C18H12Br4 [P-1], (001) biaxial strain, ε = +1.2%
functional: PET-OMAD-S+D3(BJ) (machine-learned potential)
volume: 12.1 Å³/atom

ScV2 [P6/mmm], (0001) biaxial strain, ε = +1%
functional: PBEsol
volume: 16.1 Å³/atom

Al5Co2 [P6_3/mmc], (11-20) biaxial strain, ε = +0.8%
functional: r²SCAN
volume: 13.6 Å³/atom
experiment: unstrained Al5Co2 (P63/mmc): volume 13.67 Å³/atom (diffraction)

Al3N2Sc9 [P-3m1]
functional: TM
volume: 18.4 Å³/atom

C2GaSbSc4 [P-6m2]
functional: PET-OMat-S (machine-learned potential)
volume: 17.8 Å³/atom

CoNi2Pt3Al6 [Pm]
functional: PBEsol
volume: 13.0 Å³/atom

La [I4/mmm]
functional: PBEsol
volume: 33.8 Å³/atom
experiment: La (Fm-3m): volume 37.13 Å³/atom (diffraction)

C14H16Cu2N8S4 [P-1], at p = 2 GPa
functional: r²SCAN+rVV10
volume: 9.7 Å³/atom
experiment: C14H16Cu2N8S4 (P-1) at ambient pressure: volume 11.05 Å³/atom (100 K, diffraction)

Li2MoNaO4 [I-4]
functional: PBEsol
volume: 12.4 Å³/atom

AgMoNb2Ru4 [P4/mmm], (001) biaxial strain, ε = -2%
functional: r²SCAN
volume: 15.3 Å³/atom

C6Mo3Ti2W [P-3m1]
functional: r²SCAN
volume: 10.2 Å³/atom

TiCo5 [F-43m]
functional: LDA
volume: 10.9 Å³/atom

CuPt5 [P-62m]
functional: HSE06
volume: 14.8 Å³/atom

CSe2 [P4_2/mnm]
functional: r²SCAN+D3(BJ)
volume: 30.9 Å³/atom

TaTi3Si4C8 [R3m], at 4 GPa
functional: PBEsol
volume: 11.5 Å³/atom

Fe2Ru2V3 [C2/m], parallel (FM) spin order
functional: rVV10
remark: doubtful
volume: 13.1 Å³/atom